Calculated properties

Calculations on tetragonal CoPd3 (space group P4/mmm) (under 4 GPa) with DFT-LDA yield a net magnetic moment of 0.6 μB/atom. Experimentally, CoPd3 (alloy, Fm-3m) at ambient pressure has a saturation moment per atom of 0.85 μB (magnetic induction).
With GGA-PBEsol, we obtain for tetragonal Fe3CoNi2 (space group P4/mmm) (ε_biax = +1% in the (001) plane) a net magnetic moment of 1.8 μB/atom.
With r²SCAN, we obtain for orthorhombic BaV2B2O7 (space group Cmcm) a net magnetic moment of 0.0 μB/atom.
With WC, we obtain for L10 NiFe (space group P4/mmm) (ε_biax = +0.5% in the (001) plane) a net magnetic moment of 1.6 μB/atom. Experimentally, unstrained Fe0.5Ni0.5 (alloy, Fm-3m) has a saturation moment per atom of 1.69 μB (experimental value quoted from Swartzendruber et al.).
Calculations on trigonal CuCdVF6 (space group P-31c) with r²SCAN yield a net magnetic moment of 0.2 μB/atom.
Calculations on FeRhPdAl (space group Pmmm) with DFT-LDA (remark: not the ground state) yield a net magnetic moment of 0.8 μB/atom.
With GGA-PBEsol, we obtain for cubic K2AgCoF6 (space group Fm-3m) (ε_biax = -0.5% in the (001) plane) (remark: doubtful: the cells may differ in a second way, such as a distortion that only some of them made, so their differences needn't come from the stated change) a net magnetic moment of 0.3 μB/atom.
With SCAN, we obtain for monoclinic CoPt2RuSi4 (space group Pm) (under 6 GPa) a net magnetic moment of 0.0 μB/atom.
With GGA-PBEsol, we obtain for cubic Ca2NiWO6 (space group Fm-3m) (using the Sr2NiWO6 cell parameters) a net magnetic moment of 0.2 μB/atom.
With r²SCAN, we obtain for rhombohedral Rb2Mn3ZrF12 (space group R-3m) a net magnetic moment of 0.3 μB/atom.
With GGA-PBE, we obtain for goethite (HFeO2) (space group Pnma) (+1.5% biaxial strain in the (001) plane) (remark: not the ground state) a net magnetic moment of 1.1 μB/atom.
Calculations on tetragonal CoZnO2 (space group P-4m2) with r²SCAN yield a net magnetic moment of 0.0 μB/atom.
Calculations on PrFe2GaBi (space group I4mm) with DFT-LDA (remark: 4f moments left out) yield a net magnetic moment of 0.3 μB/atom.
With DFT-LDA, we obtain for orthorhombic ZrTi2TaVN5 (space group Imm2) (uniaxial strain ε = -3% along [001]) a net magnetic moment of 0.0 μB/atom.
With DFT-LDA, we obtain for monoclinic Ru2Co (space group C2/c) (using the Ru2Rh cell parameters) (remark: doubtful) a net magnetic moment of 0.3 μB/atom.
Calculations on orthorhombic FeCoPtNi (space group Pmmm) ((010) biaxial strain, ε∥ = +2.4%, ε⊥ = 0) with GGA-PBEsol yield a net magnetic moment of 1.4 μB/atom. Measurements on unstrained Fe0.25Co0.25Ni0.25Pt0.25 (alloy, Fm-3m) find a saturation moment per atom of 1.464 μB (magnetization isotherm at 50 K).
Calculations on rhombohedral iron selenide (space group R-3m) with r²SCAN yield a net magnetic moment of 0.0 μB/atom.
With DFT-LDA, we obtain for tetragonal Mn2NiCd (space group P4/mmm) a net magnetic moment of 1.8 μB/atom.
With HSEsol, we obtain for NaCrS2 (space group P-3m1) a net magnetic moment of 0.8 μB/atom.
With r2SCAN+rVV10, we obtain for rhombohedral MnBi2Se2Te2 (space group R3m) a net magnetic moment of 0.7 μB/atom.
With HSE, we obtain for MoTiTe4 (space group P4/mmm) (+1.5% biaxial strain in the (001) plane, other dimensions held) a net magnetic moment of 0.5 μB/atom.
With DFT-LDA, we obtain for hexagonal Fe6GaSn (space group P-6m2) (FM) a net magnetic moment of 1.6 μB/atom.
With r²SCAN, we obtain for CrMnO4 (space group Cmmm) (-2.25% uniaxial strain along [100]) a net magnetic moment of 0.2 μB/atom. Experiment gives unstrained Mn0.5Cr0.5O2 (alloy, orthorhombically distorted rutile, CaCl2 type, Pnnm) a saturation moment per atom of 0.107 μB.
With PBE+U, we obtain for tetragonal K2SrV2O7 (space group I4/mmm) a net magnetic moment of 0.0 μB/atom.
With GGA-PBE, we obtain for cubic Pb2HfRuO6 (space group Fm-3m) a net magnetic moment of 0.2 μB/atom.
Calculations on orthorhombic CuBiF4 (space group Cmmm) with RPBE (remark: doubtful: it relaxed to a cell whose proportions differ from the given one's by over 8%) yield a net magnetic moment of 0.0 μB/atom.
Calculations on L12 PtNi3 (space group Pm-3m) with LAK yield a net magnetic moment of 0.8 μB/atom. Measurements on it find a saturation moment per atom of 0.38 μB (Cu3Au type (L1_2), ordered, annealed, ordered; extrapolated to 0 K).
Calculations on trigonal GeReS2Se2 (space group P3m1) (using the PdReS2Se2 cell parameters) with RPBE yield a net magnetic moment of 0.1 μB/atom.
With GGA-PBE, we obtain for tetragonal Fe2Co2PtNi3 (space group P4mm) (uniaxial strain ε = -2% along [001]) a net magnetic moment of 1.4 μB/atom.
Calculations on Cr2MnP3 (space group P-3m1) with GGA-PBEsol (remark: doubtful) yield a net magnetic moment of 0.2 μB/atom.
Calculations on hexagonal Mn2CO (space group P-6m2) with MS2 yield a net magnetic moment of 1.5 μB/atom.
With RPBE, we obtain for orthorhombic vanadium monoselenide (space group Cmcm) (shear strain of +0.75% between the [010] and [001] directions) a net magnetic moment of 0.0 μB/atom.